Calculated properties

Calculations on KHgSbSe₃ (space group #198) with r2SCAN+rVV10 yield a calculated energy gap of 2.01 eV. When KHgSbSe3 (orthorhombic) is measured, the band gap is 1.85 eV.
With r²SCAN, we obtain for P₄O₁₀ (space group #161) a calculated energy gap of 6.63 eV. In experiments on P4O10 (amorphous), the optical gap is 8.6 eV (UV absorption edge).
With HSE06, we obtain for LiCuS (space group #166) a calculated energy gap of 1.13 eV. As measured, LiCuS (phase not stated) has an optical gap of 2.0 eV (indirect transition assumed, sputtered film, optical transmission and reflection).
Calculations on Ba3PCl3 (space group Pm-3m) with HSE06 yield a calculated energy gap of 1.65 eV.
With optB86b-vdW, we obtain for ilmenite-type TiSnO3 (space group R-3) a calculated energy gap of 1.23 eV. In the lab, it shows a band gap of 1.82 eV (powder, diffuse reflectance).
Calculations on Rb₂AuGaF₆ (space group #139) with HSE06 yield a calculated energy gap of 3.81 eV.
Calculations on InCrSn₂Se₆ (space group #162) with r2SCAN+rVV10 yield a calculated energy gap of 0.00 eV.
With HSE06, we obtain for Ba₂GeI₆ (space group #147) a calculated energy gap of 2.97 eV.